{"formula": "Ni3Au2Cd3", "sg": "Pmmm", "case": "+0.8% (001) biaxial strain", "xc": "r²SCAN", "atomic volume [Å3/atom]": 16}
{"formula": "Au2PbS3", "sg": "Cc", "xc": "PBE", "effective mass of electrons [mₑ]": 0.35}
{"formula": "SnGe", "sg": "F-43m", "xc": "r²SCAN+rVV10", "remark": "without LO-TO splitting", "maximum zone-center phonon frequency (no LO-TO splitting) [cm⁻¹]": 240}
{"formula": "gadolinium nitride (GdN)", "sg": "Fm-3m", "case": "under 8 GPa", "xc": "PBEsol", "atomic volume [Å3/atom]": 14, "experiment": "GdN (Fm-3m) at ambient pressure: volume 15.62 Å³/atom (diffraction)"}